{"formula": "chalcopyrite-type ZnSnSb₂", "xc": "HSEsol+SOC", "cell volume per atom [Å³ per atom]": 31}
{"formula": "In₃Te₄", "sg": "R3̄m, no. 166", "case": "-1.6% axial strain in the [11̄00] direction", "xc": "rVV10", "cell volume per atom [Å³ per atom]": 32}
{"formula": "Cs2LuInI6", "sg": "P4/mmm", "xc": "GGA-PBEsol", "cell volume per atom [Å³ per atom]": 47}
{"formula": "GeCu₂O₄", "sg": "C2/c, no. 15", "case": "-1.5% equibiaxial strain in (110)", "xc": "GGA-PBEsol", "remark": "doubtful: it relaxed to a cell whose proportions differ from the given one's by over 8%", "cell volume per atom [Å³ per atom]": 11}
{"formula": "MnFe₂Si", "sg": "P4/mmm, no. 123", "case": "moments aligned in the same direction", "xc": "GGA-PBEsol", "cell volume per atom [Å³ per atom]": 11, "expt.": "MnFe2Si (Fm-3m): volume = 10.92 Å³/atom (diffraction)"}
{"formula": "AgInSn", "sg": "C2/m", "case": "+2% uniaxial strain along [001]", "xc": "r²SCAN", "cell volume per atom [Å³ per atom]": 25}
{"formula": "CdO", "sg": "P6₃mc, no. 186", "case": "at a pressure of 4 GPa", "xc": "HSE", "cell volume per atom [Å³ per atom]": 16, "expt.": "CdO (Fm-3m) at ambient pressure: volume = 12.95 Å³/atom (diffraction)"}
{"formula": "Ba3Hf2S7", "sg": "I4/mmm", "xc": "HSE", "cell volume per atom [Å³ per atom]": 26}
{"formula": "Ca₂BiInS₅", "sg": "Cmc2₁, no. 36", "case": "at a pressure of 2 GPa", "xc": "HSE", "cell volume per atom [Å³ per atom]": 23}
{"formula": "Si3GeC4", "sg": "Cm", "case": "Cm order with 42% unlike pairs", "xc": "HSE", "cell volume per atom [Å³ per atom]": 11}
{"formula": "W₃ZrS₇Te", "sg": "P3m1, no. 156", "case": "+0.8% equibiaxial strain in (0001)", "xc": "r2SCAN+D3(BJ)", "cell volume per atom [Å³ per atom]": 20}
{"formula": "Co₂Ag₂CuRu", "sg": "C2/m, no. 12", "xc": "r²SCAN", "cell volume per atom [Å³ per atom]": 14}
{"formula": "Au₃Cu₃Ga₂", "sg": "Pmmm, no. 47", "xc": "GGA-PBEsol", "cell volume per atom [Å³ per atom]": 14}
{"formula": "Ni4Mo3WSe16", "sg": "C2", "xc": "GGA-PBEsol", "cell volume per atom [Å³ per atom]": 18}
{"formula": "Pd3PtNi6", "sg": "Cm", "case": "Cm order with 41% unlike pairs", "xc": "r²SCAN", "cell volume per atom [Å³ per atom]": 13}
{"formula": "TaTiSi4", "sg": "P2/c", "case": "+0.75% biaxial strain in the (100) plane", "xc": "r²SCAN", "cell volume per atom [Å³ per atom]": 14}
{"formula": "SrLi₂Cu", "sg": "Cmcm, no. 63", "xc": "PET-OMat-S (machine-learned potential)", "cell volume per atom [Å³ per atom]": 24}
{"formula": "Nb₃B₄", "sg": "Immm, no. 71", "case": "+1.6% equibiaxial strain in (010)", "xc": "r²SCAN", "cell volume per atom [Å³ per atom]": 11, "expt.": "unstrained Nb3B4 (Immm): volume = 10.97 Å³/atom (diffraction)"}
{"formula": "Sm4SbSe3", "sg": "I4/mmm", "case": "-3% biaxial strain in the (001) plane", "xc": "GGA-PBEsol", "cell volume per atom [Å³ per atom]": 26}
{"formula": "Sc2Nb2Fe2SiGe3", "sg": "Cm", "case": "+0.75% biaxial strain in the (100) plane", "xc": "PET-MAD-S 1.6 (machine-learned potential)", "cell volume per atom [Å³ per atom]": 16}
{"formula": "Kr", "sg": "Fm3̄m, no. 225", "xc": "r2SCAN+rVV10", "cell volume per atom [Å³ per atom]": 43}
{"formula": "As₂PTe₃", "sg": "Cm, no. 8", "xc": "rVV10", "cell volume per atom [Å³ per atom]": 28}
{"formula": "CoNiAgSb4", "sg": "C2/m", "case": "+0.5% biaxial strain in the (010) plane", "xc": "PET-OMat-S (machine-learned potential)", "cell volume per atom [Å³ per atom]": 21}
{"formula": "Pt5Ga3", "sg": "Pbam", "xc": "BEEF-vdW", "cell volume per atom [Å³ per atom]": 16, "expt.": "Pt5Ga3 (Cmmm): volume = 14.74 Å³/atom (diffraction)"}
{"formula": "WC-type NbN", "xc": "r²SCAN", "cell volume per atom [Å³ per atom]": 11, "expt.": "volume = 10.44 Å³/atom (diffraction)"}
{"formula": "Ta₆TiV₃Ag₂", "sg": "I4mm, no. 107", "xc": "MACE-MPA-0 (machine-learned potential)", "remark": "doubtful: it relaxed to a cell whose proportions differ from the given one's by over 8%", "cell volume per atom [Å³ per atom]": 17}
{"formula": "C₃H₉In", "sg": "P4₂/n, no. 86", "case": "at a pressure of 3 GPa", "xc": "LDA", "cell volume per atom [Å³ per atom]": 8, "expt.": "C3H9In (P42/n) at ambient pressure: volume = 10.27 Å³/atom (100 K, diffraction)"}
{"formula": "Mg₃Al₂O₆", "sg": "R3m, no. 160", "xc": "rigid-ion Morse (force field)", "cell volume per atom [Å³ per atom]": 10}
{"formula": "antifluorite Rb₂O", "sg": "Fm3̄m, no. 225", "case": "at a pressure of 2 GPa", "xc": "optB88-vdW", "cell volume per atom [Å³ per atom]": 24, "expt.": "Rb2O (Fm-3m) at ambient pressure: volume = 25.52 Å³/atom (diffraction)"}
{"formula": "InCdGaF₆", "sg": "P312, no. 149", "xc": "r²SCAN", "cell volume per atom [Å³ per atom]": 17}
{"formula": "C40 TiSi₂", "sg": "P6₂22, no. 180", "case": "+2% equibiaxial strain in (101̄0)", "xc": "LDA", "cell volume per atom [Å³ per atom]": 14, "expt.": "unstrained TiSi2 (Fddd): volume = 14.14 Å³/atom (diffraction)"}
{"formula": "BaCd3O4", "sg": "Cmmm", "xc": "mBEEF", "cell volume per atom [Å³ per atom]": 15}